First-principles data

AlCdSbTe (space group R3m)
functional: AMSET without the carriers' screening of phonons (r²SCAN's bands fitted to HSE06's, with spin-orbit coupling)
AMSET-calculated hole mobility μh at 600 K: 60 cm²/(V s)
maximum p-type power factor at 600 K from AMSET: 16.1 μW/(cm K²)
thermoelectric power from AMSET for 10¹⁹ holes/cm³ at 600 K: 323 uV/K
peak p-type ZT at 600 K with an assumed lattice thermal conductivity: 0.54
AMSET-calculated p-type mobility at 600 K along the axis with the second-highest mobility: 75 cm²/(V s)
polar optical phonon scattering rate of holes in the pure crystal at 600 K: 60.2 per ps

Bi2Te3 (space group P-3m1)
functional: r²SCAN+rVV10
elastic shear modulus: 15 GPa
elastic modulus: 37 GPa
experimental value: Bi2Te3 (R-3m): shear modulus = 18 GPa (polycrystal, 300 K, resonant ultrasound), Young's modulus = 32.4 GPa (single crystal, bulk, nanoindentation)

HgCsBr₃ (space group Pm3̄m), (100)-oriented surface
functional: r²SCAN+rVV10
surface energy: 0.2 J m-2

WVKO₆ (space group Cc)
functional: DFT (r2SCAN)
mass density: 4.57 g cm⁻³
energy relative to competing phases: 13 meV/atom
cohesive energy (E_coh): 5.81 eV/atom

BiCsS₂ (space group C2/c)
functional: DFT (r2SCAN)
cell volume per atom: 38 Å^3/atom

RbSi₃As₃ (space group Pmn2₁)
functional: hybrid DFT (HSE06)
calculated minimum direct energy gap: 1.43 eV

LaAsO₄ (space group I4₁/amd)
functional: DFT (r2SCAN)
total magnetic moment per atom: 0.0 μB per atom

Mo₄Gd₂O₁₅ (space group P1̄)
functional: DFT (r2SCAN)
cell volume per atom: 15 Å^3/atom
experimental value: volume = 15.09 Å³/atom (296 K, diffraction)

NF₃ (space group R3m), (011̄5)-oriented surface
functional: r²SCAN+rVV10
surface energy: 0.1 J m-2

spinel Cd₂SiO₄
functional: DFT (r2SCAN)
formation enthalpy: -2.0 eV/atom

SiC (space group F4̄3m), temperature: 300, grain: 20
functional: Boltzmann equation in PET-MAD, on a structure that the potential relaxed and DFT didn't
coherence (tunnelling) conductivity normalised to total κL at room temperature (BTE, MLIP force constants): 1.00 %
Γ_4ph/Γ_total of heat-carrying modes (300 K, BTE, ML potential): 2.0 %
Λ50 at room temperature (phonon BTE, MLIP): 666.7 nm
BTE-calculated a-axis lattice thermal conductivity κL at room temperature using a machine learning potential (MLP): 485.16 W/(m K)
lattice thermal conductivity κb at room temperature from BTE calculations with an ML potential: 485.16 W/(m K)
c-axis phonon thermal conductivity κph at room temperature (Boltzmann transport equation, MLFF): 485.16 W/(m K)
experimental value: thermal conductivity = 5 W/(cm K) (3C, 298 K), thermal conductivity = 5 W/(cm K) (β (cubic, 3C))

VF₂ (space group Pa3̄), temperature: 300
functional: Boltzmann equation in r²SCAN
average frequency-normalised phonon broadening at room temperature at the r2SCAN level: 1.0 %
wave-like tunneling fraction of the lattice thermal conductivity at room temperature from the Boltzmann transport equation with r2SCAN: 2.50 %